Formula  Space group  System  lab value  Functional  Remark  Result
CuAg<sub>2</sub>PO<sub>4</sub>  P1  -  -  r2SCAN + SOC  The undoped crystal's own electrons and holes change the coefficient by 10 μV/K or more up to 10¹⁹ per cm³ at 600 K and up to 10²⁰ at 900 K, and the second set's often at heavier doping and lower temperature too. Those values, of which some even have their sign reversed, hang on the gap, and on giving electrons and holes the same relaxation time. r2SCAN usually makes a gap too narrow. HSE06 gives these bands a gap of 1.60 eV  undoped thermopower S at 600 K with relaxation time inversely proportional to the DOS -592 uV/K; undoped thermopower S at 900 K with relaxation time inversely proportional to the DOS -424 uV/K
α-MnMoO4-type CrVO4  C2/m  at 300 K  -  r2SCAN+U  -  a-axis κ<sub>ph</sub> within one 100 nm crystallite 5.7 W m⁻¹ K⁻¹; lattice thermal conductivity κ<sub>L</sub> of an individual 100 nm crystallite along the b axis 5.0 W m⁻¹ K⁻¹; c-axis lattice thermal conductivity of a single 100 nm grain 6.1 W m⁻¹ K⁻¹
BaGaSnH  P3m1  -  -  DFT-r2SCAN  -  energy above the hull (EAH) 0.0 meV per atom; cohesive energy per atom 3.24 eV atom⁻¹; density 5.59 g/cm3; E<sub>form</sub> (SOC) -0.624 eV atom⁻¹
Ba<sub>3</sub>Fe<sub>2</sub>TiO<sub>9</sub> (barium iron titanium oxide)  P6<sub>3</sub>mc  at T = 600 K  -  r2SCAN+U  -  phonon thermal conductivity (κ<sub>ph</sub>) 2.0 W m⁻¹ K⁻¹; phonon thermal conductivity of the isotopically pure crystal 2.0 W m⁻¹ K⁻¹; lattice thermal conductivity at a crystallite size of 100 nm 1.8 W m⁻¹ K⁻¹; lattice thermal diffusivity 0.66 mm²/s; C<sub>V</sub> per unit volume 3.00 MJ/(m³ K); anharmonic linewidth/frequency (heat-capacity-weighted, %) 6.3
Ga<sub>2</sub>ZnSeS<sub>3</sub>  P1  -  -  DFT-r2SCAN  -  largest linear electro-optic coefficient 3.50 pm/V; maximum n³r 49.5 pm/V; highest n³r normalized by the relative permittivity in the field direction 5.48 pm/V
Zn<sub>2</sub>GeO<sub>4</sub>  P4<sub>1</sub>22  -  Zn2GeO4 (R-3): volume = 13.41 Å³/atom (diffraction)  DFT-r2SCAN  -  mean atomic volume 10.4 Å^3/atom
BaGeTeO<sub>6</sub>  P312  p-type conduction  -  r2SCAN + SOC  -  S at carrier concentration 1e+18 cm⁻³ and T = 300 K 786 uV/K; S at carrier concentration 1e+19 cm⁻³ and T = 300 K 588 uV/K; S at carrier concentration 1e+20 cm⁻³ and T = 300 K 390 uV/K; S at carrier concentration 1e+21 cm⁻³ and T = 300 K 195 uV/K
delafossite AgLuO<sub>2</sub>  R-3m  p-type conduction  -  r2SCAN + SOC  -  S at carrier concentration 1e+18 cm⁻³ and T = 300 K 669 uV/K; S at carrier concentration 1e+19 cm⁻³ and T = 300 K 471 uV/K; S at carrier concentration 1e+20 cm⁻³ and T = 300 K 276 uV/K; S at carrier concentration 1e+21 cm⁻³ and T = 300 K 112 uV/K